Calculated properties

| crystal | space group | system | lab value | theory | remark | result |
|---|---|---|---|---|---|---|
| Au1 Ir1 Ti4 | P4/mmm, tetragonal | - | - | PET-MAD-S 1.6 (machine-learned potential) | - | Voigt–Reuss–Hill shear modulus 59.44 GPa; Young's modulus E in the Hill approximation 155.0 GPa; elastic constant C11 203.9 GPa; elastic constant C12 92.73 GPa; elastic constant C13 115.8 GPa; elastic constant C33 143.1 GPa |
| Ba1 Ni1 O2 | P3₁21, trigonal | - | - | rigid-ion Morse (force field) | - | elastic constant C44 33.88 GPa; maximum zone-centre phonon frequency ω_max of the modelled cell 700.3 cm⁻¹; Poisson's ratio (Voigt–Reuss–Hill average) 0.335; isotropic aggregate V_P 4.500 km s⁻¹; polycrystalline transverse sound velocity 2.244 km s⁻¹; Debye temperature from elastic constants 290.1 K |
| NiSn3 | P63/m | - | - | PET-OMat-S (machine-learned potential) | - | cell volume per atom 22.8 Å^3/atom |
| CuAu-type NbIr | - | iridium-site antimony (SbIr), substituted fraction x = 1/16 | - | r²SCAN | - | a 2.855 angstrom; c 3.930 angstrom; doped-site bond distance d_avg, averaged over the 12 nearest neighbours 2.912 angstrom; ΔV_atom/V_atom 1.147 % |
| B2 Nb4 S1 Sn1 (112̄0) surface | P6̄m2, hexagonal | film 4.9 angstroms in thickness | - | PBEsol | - | γ_surf 2.65 J m⁻² |
| Ga6 La1 Rh1 | P4/mmm, tetragonal | neutral interstitial argon atom (Arᵢ), 32-atom cell, chemical potentials of the pure elements | - | PET-MAD-S 1.6 (machine-learned potential) | - | ΔE_f 5.77 eV |
| Au1 Ba1 In1 Zn1 | R3m, rhombohedral | indium-site mercury (HgIn), substituted fraction x = 1/8 | - | PBEsol | - | D(E) averaged from about 0.4 eV below to about 0.4 eV above E_F 0.633 states/eV per atom |
| Ge3 Ir1 Sr1 | I4mm, tetragonal | - | - | LDA | doubtful: it includes the strain energy of another functional's geometry | formation energy -0.61 eV atom⁻¹ |
| Br6 Pb2 Sr1 | C2/m, monoclinic | - | - | r²SCAN+rVV10 | - | electron effective mass 0.47 m₀ |
| O3 Ti1 V1 | R32, rhombohedral | - | - | r²SCAN+D3(BJ) | - | maximum local spin moment 1.819 μB |
| Al1 Ba2 In7 Ir2 | P2/m, monoclinic | - | - | PBEsol | - | D(E) averaged from about 0.4 eV below to about 0.4 eV above E_F 0.342 states/eV per atom; Voigt–Reuss–Hill shear modulus 34.26 GPa; Young's modulus E in the Hill approximation 86.48 GPa; maximum zone-centre phonon frequency ω_max of the modelled cell 430.7 cm⁻¹; BaIrIn₄–BaIrAl₄ mixing energy (Pmma endmembers as reference) -32.98 meV/atom; Poisson's ratio (Voigt–Reuss–Hill average) 0.262 |
| Al1 Ga2 Ir6 Zn3 | Cmmm, orthorhombic | - | - | optB88-vdW | doubtful: it includes the strain energy of another functional's geometry | formation energy -0.34 eV atom⁻¹ |
| HfZrO | P3m1 | neutral O vacancy, 27-atom cell | - | PBEsol | - | D(E) averaged from about 0.4 eV below to about 0.4 eV above E_F 0.415 states/eV per atom |
| Ir2CoZn | Cm | Al substituting for Zn, 1 in 9 | - | r²SCAN | - | D(E) averaged from about 0.4 eV below to about 0.4 eV above E_F 0.697 states/eV per atom; spin polarisation near the Fermi level -38.06 %; cell spin magnetic moment 25.12 μB; maximum local spin moment 2.123 μB |
| Bi1 Pd12 Sn3 | P4/mmm, tetragonal | neutral bismuth-on-tin antisite (BiSn) (site 1 of 2), 32-atom cell, chemical potentials of the pure elements | - | rev-vdW-DF2 | doubtful: it includes the strain energy of another functional's geometry | ΔE_f 1.29 eV |
| In1 Pd3 | Pm3̄m, cubic | indium-site tantalum (TaIn), substituted fraction x = 1/8 | - | r²SCAN | - | D(E) averaged from about 0.4 eV below to about 0.4 eV above E_F 0.588 states/eV per atom |
| Cl5 Co1 La4 | C2/m, monoclinic | - | - | r²SCAN | - | formation energy -1.93 eV atom⁻¹ |
| L12 TaCo₃ | Pm3̄m, cubic | tantalum-site manganese (MnTa), substituted fraction x = 1/8 | - | r²SCAN | - | a 3.617 angstrom; doped-site bond distance d_avg, averaged over the 12 nearest neighbours 2.517 angstrom; ΔV_atom/V_atom 1.412 % |
| Bi1 In1 Mg2 (001) surface | Pmmn, orthorhombic | film 10.5 angstroms in thickness | - | r²SCAN | - | γ_surf 0.30 J m⁻² |
| MgGa2 | P63/mmc | - | volume = 19.01 Å³/atom (diffraction) | PBEsol | - | cell volume per atom 18.4 Å^3/atom |
| C2 Nb2 Ti1 (110) surface | C2/c, monoclinic | film 8.9 angstroms in thickness | - | PET-MAD-S 1.6 (machine-learned potential) | - | γ_surf 3.31 J m⁻² |
| Ge3 Ir4 La2 Zn1 | P4̄m2, tetragonal | neutral interstitial nitrogen atom (Nᵢ), calculated in a cell of 30 atoms | - | vdW-DF3-opt2 | - | D(E) averaged from about 0.4 eV below to about 0.4 eV above E_F 0.498 states/eV per atom |
| O6 U1 V2 (112̄0) surface | P3̄1m, trigonal | film 9.9 angstroms in thickness | - | r²SCAN | - | γ_surf 1.12 J m⁻² |
| Ge1 Pd3 Si2 Zr3 | Imm2, orthorhombic | - | - | r²SCAN | - | hole conductivity effective mass (directional harmonic mean) 0.514 m₀; median photon energy of the optical transitions 3.180 eV |
| Ag1 In1 Ni2 (101̄0) surface | P3̄m1, trigonal | film 5.8 angstroms in thickness | - | r²SCAN | - | D(E) averaged from about 0.2 eV below to about 0.2 eV above E_F 0.954 states/eV per atom |
| AgZn4 | C2/m | (001) surface, 16.5 Å film | - | HSE06 | doubtful | D(E) averaged from about 0.2 eV below to about 0.2 eV above E_F 0.218 states/eV per atom |
| C2 N1 Ti6 (101) surface | P4₂/mnm, tetragonal | film 8.7 angstroms in thickness | - | r²SCAN | - | mean nearest-neighbour distance 2.044 angstrom; slab thickness d between the centres of the outermost atoms 7.257 angstrom; minimum interatomic distance 1.987 angstrom |
| Pd8 Pt4 Ti1 Zr3 | I4/mmm, tetragonal | - | - | PBEsol | - | formation energy -0.89 eV atom⁻¹ |
| scheelite-type YVO₄ | I4₁/a, tetragonal | yttrium-site bismuth (Bi_{Y}), dopant: Bi, 25% | - | HSE06 | - | a 5.039 angstrom; c 11.31 angstrom; doped-site bond distance d_avg, averaged over the 8 nearest neighbours 2.429 angstrom; ΔV_atom/V_atom 1.930 % |
| Ag2 K1 Rb1 Te2 | P3̄m1, trigonal | silver-site lead (PbAg), substituted fraction x = 1/8 | - | r²SCAN | - | cell spin magnetic moment 1 μB; maximum local spin moment 0.347 μB |
| scheelite-type CaMoO₄ | I4₁/a, tetragonal | molybdenum-site platinum (PtMo), substituted fraction x = 1/4 | - | r²SCAN | - | c 11.26 angstrom; doped-site bond distance d_avg, averaged over the 4 nearest neighbours 1.880 angstrom; ΔV_atom/V_atom -1.155 % |
| Be1 H1 Sb1 Sr1 (112̄0) surface | P3m1, trigonal | film 12.6 angstroms in thickness | - | r²SCAN | - | conduction band minimum below the vacuum level 2.95 eV |